First-principles data

formula; symmetry; case; lab value; functional; remark; result
NaH2F3; P21/m; -; -; PBE; -; magnetic moment 0.0 μB per atom
NdMg5PdPt2; Amm2; -; -; r2SCAN; 4f levels left out; calculated band gap 0.0 eV
LaIrSi3; I4mm; -; -; PBE; -; formation energy -0.9 eV per atom
Ba2Sb; I4/mmm; -; -; r2SCAN; -; volume 44 Å³ per atom
yttrium(III) selenide (Y2Se3); Fddd; -; density 5.13 g/cm³; PBE; -; "density 4.70 g/cm³; energy above competing phases -93 meV/atom; cohesive energy 5.17 eV/atom"
Mn3Cl2; P-3m1; -; -; r2SCAN; -; formation energy -0.7 eV per atom
LuIrGe; Pnma; -; -; r2SCAN; -; calculated band gap 0.0 eV
Pd3AuSn2Sb6; R-3; -; -; r2SCAN; -; "density 8.65 g/cm³; energy above competing phases 45 meV/atom; cohesive energy 3.37 eV/atom; states at Fermi level 0.53 per eV per atom"
HfCu; P4/nmm; spin-paired calculation; -; PBE; -; "shear modulus 55 GPa; Young's modulus 144 GPa"
YBiWO6; C2/m; -; -; HSE06; -; formation energy -2.3 eV per atom
NaGdW2O8; I-4; -; -; r2SCAN; -; volume 13 Å³ per atom
ordered Ba0.5Sr0.5O; P63/mmc; -; -; DD-r2SCANH with spin-orbit coupling; -; calculated band gap 5.4 eV
BaFeGe2O6; C2/c; -; -; r2SCAN+U; -; calculated band gap 1.9 eV
MgPoF6; R-3; -; -; HSE06; -; calculated least direct gap 6.72 eV
ZrNiGe; P63mc; -; -; PBE; -; calculated band gap 0.0 eV
LiV2O4; Pmc21; -; -; r2SCAN; -; "largest atomic moment 1.24 μB; magnetisation 0.51 T; size of the spin polarisation at Fermi level 100 %; lead of parallel spins over the best other order 23 meV per magnetic atom"
Ca2Mn3Sb2O12; R3; -; -; r2SCAN; the magnetic order is undecided; magnetic moment 0.0 μB per atom
Rb2Ni3Se4; Fmmm; -; -; r2SCAN+rVV10; -; volume 24 Å³ per atom
NiTi(BO3)2; R-3; -; -; r2SCAN+U; -; formation energy -2.6 eV per atom
BaMgI4; P21/c; -; -; HSEsol; -; "calculated least direct gap 4.53 eV; density 4.38 g/cm³; energy above competing phases 58 meV/atom"
ScHf2TiN5; Cm; -; -; an optimally tuned hybrid with spin-orbit coupling; -; calculated band gap 1.7 eV
KCu3Se2; P-3m1; -; -; r2SCAN; -; "density 4.22 g/cm³; energy above competing phases 36 meV/atom; cohesive energy 3.44 eV/atom"
LiMnP; P4/nmm; -; density 3.05 g/cm³ (LiMnP type, measured density); r2SCAN; -; "density 3.26 g/cm³; energy above competing phases 8 meV/atom; cohesive energy 3.49 eV/atom"
Li2ReIrB2; Fdd2; -; -; r2SCAN; -; "density 9.21 g/cm³; energy above competing phases 145 meV/atom; cohesive energy 5.30 eV/atom; states at Fermi level 0.39 per eV per atom"
Sc2CF2; P-3m1; -; -; r2SCAN+rVV10; -; volume 12 Å³ per atom
CaPtSi; P213; -; -; PBE; -; magnetic moment 0.0 μB per atom
TmZnAsS; R-3m; -; -; r2SCAN; -; density 6.66 g/cm³
KCoO2; Cmcm; -; KCoO2 (P4/nmm): volume 14.36 Å³/atom (diffraction); r2SCAN+rVV10; -; volume 17 Å³ per atom
BaSrCoWO6; F-43m; -; -; r2SCAN+U; -; "density 7.21 g/cm³; energy above competing phases 12 meV/atom"
Gd3HgB; Pm-3m; -; -; r2SCAN; -; "density 8.72 g/cm³; cohesive energy 3.92 eV/atom; states at Fermi level 0.81 per eV per atom"
LaAgAu; Imm2; -; -; r2SCAN; -; "shear modulus 15 GPa; Young's modulus 41 GPa"
wurtz-stannite Li2CdSiS4; -; -; -; DD-r2SCANH with spin-orbit coupling; -; excess of the least direct gap over the band gap by DD-r2SCANH 0.04 eV